First-principles data

compound & symmetry & system & functional & average volume per atom [Å^3/atom] & measured \\
\hline
CsH$_{5}$P$_{2}$O$_{8}$ & P$\bar{1}$ & ε$_{biax}$ = -1.5% in the (100) plane & PET-OMat-S+D3(BJ) (machine-learned potential) & 12.0 & unstrained CsH5P2O8 (P-1): volume 12.22 Å³/atom (diffraction) \\
Lu$_{2}$Sc$_{6}$SbAs$_{7}$ & Imm2 & -2% strain applied along the [010] axis & PET-MAD-S 1.6 (machine-learned potential) & 21.3 & - \\